Calculated properties

Crystal	Symmetry	Case	Method	Remark	Result	observed
SrAl2TiO6	R32	-	DFT (PBE)	-	unit cell dimension a 5.242 Å; cell parameter along the c axis 13.12 Å; mass density 4.555 g/cc; average nearest-neighbor distance ⟨dNN⟩ 1.918 Å	-
InAlN2	R3m	-	DFT (PBE)	-	unit cell dimension a 3.330 Å; cell parameter along the c axis 16.55 Å; mass density 5.322 g/cc; average nearest-neighbor distance ⟨dNN⟩ 1.965 Å	-
Hf1 O2	P4_2/nmc	(001) in-plane biaxial strain of +1%	CHGNet 0.3.0 (machine-learned potential)	without LO-TO splitting	highest-frequency Γ mode without LO–TO splitting 611 cm⁻¹	unstrained Hf1 O2 (P21/c): highest zone-centre phonon 773 cm⁻¹ (Raman scattering)
ordered Mg0.5Zn0.5Te	P3m1	(0001) in-plane biaxial strain of -1.2%	DFT (PBEsol)	-	relative change in the (0001) interplanar spacing 0.815 %	-
Re1 W3	Pm-3n	-	DFT (r2SCAN)	-	density of electronic states g(E) within roughly 0.2 eV on either side of the Fermi level 0.830 states/eV per atom	-
Nb3Mo2CN4	Amm2	+1.5% biaxial strain in the (001) plane, other dimensions held	DFT (PBE)	-	density of electronic states g(E) within roughly 0.2 eV on either side of the Fermi level 0.224 states/eV per atom; strain energy 11.81 meV per atom; avg. in-plane stress (+ = tension) 11.74 GPa	-
Al2 As5 In5 P2	R3m	-1% axial strain in the [0001] direction	DFT (PBEsol)	-	unit cell dimension a 4.190 Å; cell parameter along the c axis 71.03 Å; mass density 4.912 g/cc; average nearest-neighbor distance ⟨dNN⟩ 2.527 Å; minimum distance from As to its nearest neighbors 2.439 Å; maximum first-shell As–neighbour separation r_max 2.633 Å	-
ordered W0.5Mo0.5N	P-3m1	-	DFT (PBEsol)	doubtful: it includes the strain energy of another functional's geometry	ΔEf -0.71 eV atom⁻¹	-
2H-AuAlO2	-	(0001) in-plane biaxial strain of -0.5%	DFT (PBEsol)	-	strain energy 0.807 meV per atom; avg. in-plane stress (+ = tension) -1.912 GPa; harmonic mean of the directional hole effective masses 1.478 m_e	-
rock-salt LuS	-	-	DFT (r2SCAN)	-	volume 19.2 Å^3/atom	volume 19.21 Å³/atom (diffraction)
Mn1 S2	Pa-3	-	DFT (PBEsol)	-	theoretical band gap 0.00 eV	-
ordered Si0.5Ge0.125Sn0.375	Cmm2	under biaxial strain of +1.6% in the (001) plane, other dimensions fixed	vdW-DF-C09	-	density of electronic states g(E) within roughly 0.2 eV on either side of the Fermi level 0.028 states/eV per atom	-
MgZr2O5	Cmcm	-	LAK	doubtful	harmonic mean of the directional hole effective masses 1.341 m_e	-
Mo1 Sr2 Te6 Ti1	P-3m1	-	DFT (PBEsol)	-	mass density 6.235 g/cc; average nearest-neighbor distance ⟨dNN⟩ 2.905 Å; unit cell dimension a 7.530 Å; cell parameter along the c axis 5.882 Å; mean bond length between the Mo site and its 8 nearest neighbours 2.795 Å	-
VAl2Ge	P4/mmm	-	DFT (PBEsol)	-	ΔEf -0.03 eV atom⁻¹	-
Ni1 Pb1 Pd1	P4/nmm	with the lattice vectors of PdNiGe	DFT (PBE)	-	theoretical band gap 0.00 eV	-